EAM (force field) gives CoCuAl5 in R3m (remark: doubtful: it relaxed to a cell whose proportions differ from the given one's by over 8%; without LO-TO splitting) a top optical phonon of 302 cm-1.
PBEsol gives Al6As5Sb in Pm a hole mass (harmonic mean over directions) of 0.249 m_e and a median energy of the optical transitions of 4.070 eV.
PBEsol predicts that ordered LaTa0.5Nb0.5N2O in Pm has an energy of formation of -2.02 eV/atom.
HSE06 gives LiZrRhGe in F-43m an energy of formation of -0.94 eV/atom.
r²SCAN predicts that Pt2AgAuGa4 in Pm has an energy of formation of -0.42 eV/atom.
WC gives Zr8In4Al3Ga in I4/mmm (remark: doubtful: it includes the strain energy of another functional's geometry) an energy of formation of -0.45 eV/atom.
Measurements on Cu2GeS3 (Cc) at ambient pressure find a band gap of 1.59 eV (exciton photoluminescence). HSE06 predicts that Cu2GeS3 in Imm2 (pressure: 10 GPa) has a calculated band gap of 0.84 eV.
MACE-MPA-0 (machine-learned potential) gives Ti4TaAl5 in P4/mmm (-1.6% (001) biaxial strain) a volume of 16.0 Å³/atom.
PBEsol predicts that Pb4CdSe5 in R-3m has an energy of formation of -0.52 eV/atom.
PET-OMAD-S (machine-learned potential) predicts that GaB5N3P3 in Cm has a volume of 9.5 Å³/atom.
HSEsol predicts that C10H8Cl2CuI2N2 in P-1 (uniaxial strain ε = +0.5% along [100]) has a net moment of 0.04 μB/atom.
MACE-MPA-0 (machine-learned potential) gives ZrPt3Ge2Si2 in Pm a volume of 16.7 Å³/atom.